* rhombohedral SrGa2B2O7 in R32, no. 155: r2SCAN+rVV10 (remark: doubtful: it includes the strain energy of another functional's geometry) E_f -2.55 eV/atom
* YTi2Rh2 in I4/mmm: r²SCAN E_f -0.72 eV/atom
* monoclinic Rb2PbGe2Se4 in C2/m, no. 12: PET-OMat-S (machine-learned potential) E_f -0.66 eV/atom
* LaSe2 in Pma2, P substituting for Se (site 1 of 4), 1 in 16: HSE06 theoretical largest energy gap near the Fermi level 0.378 eV, theoretical HOMO-LUMO gap 0.000 eV [expt.: LaSe2 (P21/c): band gap = 1.06 eV (film, optical transmission)]
* CaIn2TiO6 in R3, neutral Ti vacancy, 40-atom cell: PBEsol theoretical largest energy gap near the Fermi level 2.485 eV, theoretical HOMO-LUMO gap 0.000 eV
* tetragonal Co2NiCuAl4 in P4mm, no. 99, Pd on the Ni site, substituted fraction x = 1/4: r²SCAN a 2.880 Å, c 11.57 Å, average nearest-neighbor distance at the 8-coordinate dopant site 2.556 Å, change in average atomic volume 1.479 %
* monoclinic Zr3Cu4Si4 in C2/m, no. 12: TASK density of states N(E) averaged over approximately E_F ± 0.4 eV 0.373 states/eV per atom
* trigonal Fe4Co in P-3m1, no. 164: HSE06 density of states N(E) averaged over approximately E_F ± 0.4 eV 0.866 states/eV per atom
* (001) anticotunnite lithium oxide surface, 14.6 Å thick film: WC CBM depth below vacuum 1.08 eV
* monoclinic In3GaTe2Se2 in Pm, no. 6: B3LYP theoretical E_g 1.16 eV
* B1 zinc oxide, N on the O site, 12.5% N-doped: mBJ theoretical largest energy gap near the Fermi level 2.342 eV, theoretical HOMO-LUMO gap 0.000 eV [expt.: undoped ZnO (phase not stated): band gap = 3.2 eV (probably optical gap)]
* hexagonal Hf4C2AsTe in P-6m2, no. 187, B on the C site, substituted fraction x = 1/8: HSE06 density of states N(E) averaged over approximately E_F ± 0.4 eV 0.292 states/eV per atom
* cubic NbRhSb in F-43m, no. 216: r²SCAN E_f -0.44 eV/atom
* Ca2LaY in P4mm, (110) surface, 10.5 Å film: MS-PBEl (remark: doubtful: it includes the strain energy of another functional's geometry) E_surf 0.62 J/m2
* SrMgH4 in Cmc21, (010) surface, 13.3 Å film: sX-LDA (remark: doubtful: it includes the strain energy of another functional's geometry) E_surf 0.43 J/m2
* AlY in Pm-3m, (110) surface, 10.1 Å film: PBEsol density of states N(E) averaged over approximately E_F ± 0.2 eV 0.593 states/eV per atom